First-principles data

orthorhombic RuB2
functional: r2SCAN+rVV10
calculated Eg: 0.0 eV
experiment: band gap = 0 eV (orthorhombic layered, puckered boron honeycomb, metallic, no gap)

cubic InP (F-43m, No. 216)
functional: HSE06+D3
calculated Eg: 1.6 eV
experiment: band gap = 1.34 eV (zincblende, 300 K, direct)